First-principles data

Task: estimate the G0W0 from r²SCAN result for yttrium orthoaluminate perovskite.
Answer: calculated difference between the direct and fundamental G0W0 band gaps without excitonic effects 0.00 eV

Q: What does r²SCAN give for rhombohedral Sc3TiO6 (10-10) [No. 148] (remark: may be polar)?
A: The γ_surf is 1.50 J m-2.

Task: estimate the r²SCAN result for orthorhombic Cs2Zn3SiP4 (010) [No. 21] (remark: may be polar).
Answer: γ_surf 0.90 J m-2

Q: What does r²SCAN give for orthorhombic Ca2Zn3Sn6 (010) [No. 63]?
A: The electron work function is 4.34 eV.

Q: What does GLLB-SC give for orthorhombic BaZnOS (barium zinc oxysulfide) [No. 63]?
A: The calculated minimum direct gap minus fundamental gap from GLLB-SC is 0.00 eV.

Experiment gives SrGe2 (P-3m1) a volume of 25.11 Å³/atom (diffraction).
Q: What does r²SCAN give for BaSi2-type strontium digermanide?
A: The mean atomic volume is 27.0 Å³ per atom.

Task: estimate the HSE06 result for monoclinic H5IO6 [No. 14].
Answer: calculated minimum direct band gap 4.75 eV

Task: estimate the spin-polarised G0W0 from r²SCAN result for rhombohedral Mg2AlCr3S8 [No. 166] (start: r²SCAN).
Answer: lowest empty d level relative to the conduction band minimum (G0W0 on top of r²SCAN) 0.00 eV

Q: What does GGA-PBEsol give for triclinic Fe13Ge2 (1-21) [No. 2]?
A: The γ_surf is 2.47 J m-2.

When BPS4 (I222) is measured, the volume is 22.15 Å³/atom (diffraction).
Task: estimate the r²SCAN+rVV10 result for orthorhombic BPS4 (boron thiophosphate) [No. 23].
Answer: mean atomic volume 21.7 Å³ per atom

Task: estimate the r²SCAN result for cubic Rb2WBr6 [No. 225].
Answer: bulk modulus 14 GPa

Q: What does r²SCAN+rVV10 give for monoclinic Bi3Se2S2 [No. 12]?
A: The enthalpy of formation is -0.29 eV atom⁻¹.